Simulation summary

Within DFT-r2SCAN, the monoclinic Cu2USr2S5(010) surface [C2/m] (7.8 Å film) is found to have a surface energy of 0.82 J/m2.
Within BLYP, a neutral vacancy on the nitrogen sublattice (V_N) (next to 2 Al, 1 Ga and 3 Sc) in monoclinic ordered Sc0.5Ga0.25Al0.25N [C2/m] (32-atom cell) is found to have a calculated widest gap near the Fermi level of 0.662 eV and a calculated gap between filled and empty levels of 0.000 eV.
A zirconium-for-titanium substitution (Zr_Ti) in cubic Al16Rh7Ti6 [Fm-3m] (1 in 6) was studied in SevenNet-0 (machine-learned potential), where its substitution energy equals -0.27 eV.
Within DFT-HSE06, the (11-20) surface of KRhF6 [R-3] (3.7 Å film) is found to have a calculated band gap of 2.16 eV.
trigonal GaCaLiF6 [P312] was studied in DFT-PBEsol, where its bulk modulus equals 68 GPa.
Within r2SCAN+rVV10, orthorhombic lead(II) oxide is found to have a volume of 19.2 Å³/atom. When PbO (Pbcm) is measured, the volume is 19.30 Å³/atom (diffraction).
the monoclinic ordered CdS0.4Se0.6(100) surface [C2] (4.7 Å film) was studied in DFT (LDA), where its electron affinity equals 4.55 eV.
Within PBEsol+DMFT, hexagonal Ni3ZnMg4O8 [P-6m2] is found to have a largest lasting moment of a d shell in the paramagnet of 1.895 μB and a largest instantaneous moment of a d shell of 1.923 μB.
Within DFT-PBEsol, the hexagonal ScFrSe2(11-20) surface [P63/mmc] (10.0 Å film) is found to have a surface energy of 0.39 J/m2.
A neutral vacancy on the oxygen sublattice (V_O) (site 1 of 2) in monoclinic NiMg5O6 [C2/m] (36-atom cell) was studied in DD-r2SCANH, where its calculated gap between filled and empty levels equals 3.588 eV, its net spin moment of the cell equals 6 μB and its largest spin moment on one atom equals 1.749 μB.
Within r2SCAN+SOC, a gold-for-rhodium substitution (Au_Rh) in cubic Rh3Ti [Pm-3m] (1 in 24) is found to have a substitution energy of 0.17 eV.
Within DFT (LDA), Cr substituting for Si (site 3 of 4) in SnSi2N4 [Pm] (1 in 8) is found to have a calculated gap between filled and empty levels of 0.114 eV.
Within PET-MAD-S 1.6 (machine-learned potential), the tetragonal Ag2Pd5Zr(100) surface [I4/mmm] (10.1 Å film) is found to have a surface energy of 1.67 J/m2.
CaAsP2 [P-1] was studied in DFT-r2SCAN, where its shear modulus (Hill average) equals 31.87 GPa, its Young's modulus (Hill average) equals 79.73 GPa, its Poisson's ratio (Hill average) equals 0.251, its longitudinal speed of sound in a polycrystal equals 5.314 km/s, its transverse speed of sound in a polycrystal equals 3.064 km/s and its elastic Debye temperature equals 363.5 K.
tetragonal NiCoSrP2 [I-4m2] was studied in DFT-PBEsol, where its density of states within about 0.2 eV of the Fermi level equals 0.831 states/eV per atom, its spin polarisation near the Fermi level equals -10.85 %, its shear modulus (Hill average) equals 41.53 GPa, its Young's modulus (Hill average) equals 107.4 GPa, its elastic constant C11 equals 192.3 GPa and its elastic constant C12 equals 37.12 GPa.
tetragonal Zr8Sc [I4/mmm] was studied in MACE-MPA-0 (machine-learned potential), where its elastic constant C44 equals 46.12 GPa, its Poisson's ratio (Hill average) equals 0.357, its longitudinal speed of sound in a polycrystal equals 4.246 km/s, its transverse speed of sound in a polycrystal equals 2.005 km/s and its elastic Debye temperature equals 235.3 K.
The (100) surface of MgZn2S2Se [Imm2] (9.7 Å film) was studied in r2SCAN+D3(BJ), where its electron affinity equals 3.23 eV.
Within PBEsol+U, the tetragonal HfFe2F8(110) surface [I-42m] (3.5 Å film) (remark: doubtful: it includes the strain energy of another functional's geometry) is found to have a surface energy of 0.91 J/m2.
the orthorhombic BiSc5(100) surface [Cmmm] (8.9 Å film) was studied in GAM, where its work function equals 3.09 eV.
The neutral fluorine interstitial (F_i) in trigonal HfLi2Br6 [P-31m] (27-atom cell, from the pure elements) was studied in SevenNet-0+D3(BJ) (machine-learned potential) (remark: doubtful), where its formation energy equals -2.00 eV.
the tetragonal PtIr5(101) surface [P4/mmm] (10.6 Å film) was studied in HISS (remark: doubtful: it includes the strain energy of another functional's geometry), where its surface energy equals 3.04 J/m2.
the orthorhombic ordered Ni2Ge0.5Si0.5(100) surface [Pmn21] (7.5 Å film) was studied in DFT (LDA), where its work function equals 5.05 eV.
tetragonal NiRu2GeSi2 [P4/mmm] was studied in MACE-MPA-0 (machine-learned potential), where its lowest optical phonon at the zone centre (negative if imaginary) equals 68.11 cm⁻¹.
Within DFT-r2SCAN, a zinc-for-mercury substitution (Zn_Hg) (4-fold site) in triclinic Cs2H2Hg3OI8 [P1] (1 in 6) is found to have a lattice constant a of 7.522 Å, a lattice constant b of 7.822 Å, a lattice constant c of 11.65 Å, a mean distance from the doped site to its 4 nearest neighbours of 2.632 Å and a change in volume per atom of -1.081 %.
Within r2SCAN+rVV10, SnSi3S6 [R3] is found to have a formation energy of -0.43 eV/atom.
Within r2SCAN+D3(BJ), the tetragonal SnCuAg2Se4(100) surface [I-4] (11.7 Å film) (remark: doubtful: the gap is so narrow that the bands may be crossed or inverted) is found to have a calculated smallest direct gap of 0.102 eV.
A neutral native zirconium interstitial (Zr_i) in tetragonal Pt2Zr2Sr [I4/mmm] (25-atom cell) was studied in DFT-HSE06 (remark: doubtful: the average over energy may be far from the value at the Fermi level itself, and can even change the other way), where its density of states within about 0.4 eV of the Fermi level equals 0.482 states/eV per atom.
monoclinic YLiBr4 [P2/m] was studied in r2SCAN+D3(BJ), where its volume equals 29.1 Å³/atom.
Within SG4, orthorhombic WTaSe3Te [Imm2] is found to have a density of states within about 0.4 eV of the Fermi level of 0.460 states/eV per atom.
Within DFT-r2SCAN, a (110) surface slab of Al2MnV (about 12 Å thick, with In for the outermost Al) (remark: doubtful) is found to have a magnetic moment of 0.14 μB/atom.
Within TM, Hf3Ni2Ge4 [C2/m] (remark: doubtful: it includes the strain energy of another functional's geometry) is found to have a formation energy of -0.68 eV/atom.
Within DFT-HSE06, orthorhombic BiAgPdNi5 [Amm2] (remark: doubtful: the cell isn't fully relaxed) is found to have a formation energy of -0.01 eV/atom.